Calculated properties

tetragonal AuNiP (P4/nmm), fixed RhNiP cell
functional: GGA-PBEsol
mean distance to the nearest neighbour: 2.280 Å
mean distance from the Au site to its first shell of neighbours: 2.389 Å

tetragonal LuBiAl2O6 (P4/mmm)
functional: rev-vdW-DF2
computed smallest direct gap: 3.041 eV

C7H4BrNS (P21), at 4.5 GPa
functional: HSE06+D3
longest distance from Br to its first shell of neighbours: 1.879 Å
change in volume: -21.09 %

monoclinic Sc6Bi2SbTe3 (C2/m), -1.5% (001) biaxial strain
functional: GGA-PBEsol
density of states within about 0.4 eV of the Fermi level: 0.538 states/eV per atom
energy relative to the unstrained cell: 3.172 meV/atom
mean in-plane stress, positive in tension: -1.337 GPa

rhombohedral InGaZnO4 (R3m)
functional: GAM
hole mass (harmonic mean over directions): 1.269 m_e

ordered inverse spinel Zn2TiO4, +0.75% (001) biaxial strain
functional: HSE
computed band gap: 4.25 eV
experiment: unstrained Zn2TiO4 (cubic inverse spinel, Fd-3m): optical gap = 3.44 eV (direct Tauc plot, phase assigned within multiphase powder, diffuse reflectance Tauc plot)

GaB3N4 (Imm2), at 2 GPa
functional: r²SCAN+D3(BJ)
lattice constant a: 2.638 Å
lattice constant b: 12.70 Å
lattice constant c: 4.733 Å
density: 3.313 g/cm³
mean distance to the nearest neighbour: 1.498 Å
shortest distance from B to its first shell of neighbours: 1.348 Å

tetragonal Zr4RuPd (P4/mmm)
functional: r²SCAN
density of states within about 0.2 eV of the Fermi level: 0.765 states/eV per atom

C5FeO5 (C2/c), at 1 GPa
functional: HSE06+D3
volume: 14.6 Å³ per atom
experiment: C5FeO5 (C2/c) at ambient pressure: volume = 16.01 Å³/atom (diffraction)

monoclinic Ca2CuWO6 (C2/m)
functional: r²SCAN
density: 5.893 g/cm³
mean distance to the nearest neighbour: 1.995 Å
lattice constant a: 9.868 Å
lattice constant b: 5.357 Å
lattice constant c: 5.330 Å
β of the conventional cell: 122.1 °

orthorhombic Hf2Mn2N (Cmmm), fixed Hf2Ti2N cell
functional: PET-OMat-S (machine-learned potential)
shear modulus (Hill average): 61.35 GPa
Young's modulus (Hill average): 145.4 GPa
Poisson's ratio (Hill average): 0.185
longitudinal speed of sound in a polycrystal: 4.067 km/s
transverse speed of sound in a polycrystal: 2.528 km/s
elastic Debye temperature: 325.0 K

Cu2SiSe3 (Cc), -2.4% biaxial strain in the (010) plane, other dimensions held
functional: r²SCAN
hole mass (harmonic mean over directions): 0.315 m_e
energy relative to the unstrained cell: 13.53 meV/atom
mean in-plane stress, positive in tension: -4.453 GPa

tetragonal HfRh2Cu (P4/mmm)
functional: LDA
formation energy: -0.67 eV per atom

tetragonal Ti2MnIr2PdIn2 (P-4m2)
functional: GGA-PBEsol
density of states within about 0.2 eV of the Fermi level: 0.354 states/eV per atom

trigonal Pd2AuCuSn4 (P-3m1)
functional: r²SCAN
bulk modulus: 104 GPa

trigonal Cd2Al2Se3Te2 (P-3m1)
functional: rev-vdW-DF2
lowest optical phonon at the zone centre (negative if imaginary): 28.54 cm⁻¹